DFT-PBEsol predicts that NbWMo [Fmm2] (+3.6% biaxial strain in the (001) plane) has a computed E_gap of 0.00 eV.
GW (G0W0 from PBE) predicts that GeMg2O6Si [R3, rhombohedral] has a computed E_gap of 6.88 eV.
mBJ gives InN7Sc4Y2 [Cm, monoclinic] a computed E_gap of 1.43 eV.
LDA (VWN) predicts that FeGeNi2 [P4/mmm, tetragonal] (remark: not the ground state) has a computed E_gap of 0.00 eV.
In experiments on GeTe (amorphous), the optical gap is 0.7 eV (298 K, Tauc extrapolation, optical absorption). DFT-PBEsol predicts that beta-GeTe has a computed E_gap of 0.16 eV.
HSE06@PBE gives Ca4O6Pd [R-3c, rhombohedral] ((0001) in-plane biaxial strain of -3.6%) a computed E_gap of 3.55 eV.
DFT-PBE predicts that As3GaIn2 [I-4m2, tetragonal] ((001) in-plane biaxial strain of +3%) has a computed E_gap of 0.00 eV.
Experiment gives NiO (R-3m) a band gap of 4.0 eV (powder, O K-edge x-ray emission and absorption). DFT (LDA) predicts that NiO [R-3m, rhombohedral] has a computed E_gap of 0.36 eV.